Calculated properties

Formula; Symmetry; Functional; Remark; Result; measured
La₂OsSiAs; No. 12; r²SCAN; the magnetic order is undecided; "largest atom-resolved magnetic moment 0.06 Bohr magnetons; μ_0M_s 0.02 T; spin polarization ratio at the Fermi energy (absolute value) 20 %; energy by which FM order is favored over the best competing order 1 meV per magnetic atom"; -
SrLaGe; No. 62; r²SCAN; the magnetic order is undecided; "largest atom-resolved magnetic moment 0.05 Bohr magnetons; μ_0M_s 0.04 T; spin polarization ratio at the Fermi energy (absolute value) 16 %; energy by which FM order is favored over the best competing order 2 meV per magnetic atom"; -
U₂N₂Te; No. 164; r²SCAN; -; "largest atom-resolved magnetic moment 1.59 Bohr magnetons; μ_0M_s 0.00 T; spin polarization ratio at the Fermi energy (absolute value) 0.0 %; energy by which FM order is favored over the best competing order -10 meV per magnetic atom"; -
MnNi2Cu2; I4/mmm; GGA-PBEsol; -; "largest atom-resolved magnetic moment 2.51 Bohr magnetons; μ_0M_s 0.00 T; spin polarization ratio at the Fermi energy (absolute value) 0.0 %; energy by which FM order is favored over the best competing order -221 meV per magnetic atom"; -
ScMg₂; No. 164; GGA-PBE; -; "largest atom-resolved magnetic moment 0.24 Bohr magnetons; μ_0M_s 0.06 T; spin polarization ratio at the Fermi energy (absolute value) 26 %; energy by which FM order is favored over the best competing order 1 meV per magnetic atom"; -
SrCu₂(BO₃)₂; No. 140; r²SCAN; -; "largest atom-resolved magnetic moment 0.65 Bohr magnetons; μ_0M_s 0.00 T; energy by which FM order is favored over the best competing order -18 meV per magnetic atom"; -
BaMn₂O₃; No. 71; r2SCAN+U; -; "largest atom-resolved magnetic moment 4.03 Bohr magnetons; μ_0M_s 0.00 T; energy by which FM order is favored over the best competing order -79 meV per magnetic atom"; ordered moment 4.7 μB (for Mn, roughly, at 3 K, by neutron diffraction, on a powder)
NbRhSb; Pnma; r2SCAN+rVV10; -; "largest atom-resolved magnetic moment 0.44 Bohr magnetons; μ_0M_s 0.00 T; spin polarization ratio at the Fermi energy (absolute value) 0.0 %; energy by which FM order is favored over the best competing order -11 meV per magnetic atom"; -
ZrFe₂CP; No. 63; r²SCAN; -; "largest atom-resolved magnetic moment 1.71 Bohr magnetons; μ_0M_s 0.00 T; spin polarization ratio at the Fermi energy (absolute value) 0.0 %; energy by which FM order is favored over the best competing order -85 meV per magnetic atom"; -
TcPd₉CAs; No. 47; r²SCAN; -; "largest atom-resolved magnetic moment 1.02 Bohr magnetons; μ_0M_s 0.00 T; spin polarization ratio at the Fermi energy (absolute value) 0.0 %; energy by which FM order is favored over the best competing order -7.4 meV per magnetic atom"; -
ZrAu₅Al₂; No. 123; r²SCAN; the magnetic order is undecided; "largest atom-resolved magnetic moment 0.23 Bohr magnetons; μ_0M_s 0.03 T; spin polarization ratio at the Fermi energy (absolute value) 16 %; energy by which FM order is favored over the best competing order 0.0 meV per magnetic atom"; -
BaCoN; No. 63; r2SCAN+rVV10; -; "largest atom-resolved magnetic moment 1.52 Bohr magnetons; μ_0M_s 0.00 T; spin polarization ratio at the Fermi energy (absolute value) 0.0 %; energy by which FM order is favored over the best competing order -5 meV per magnetic atom"; -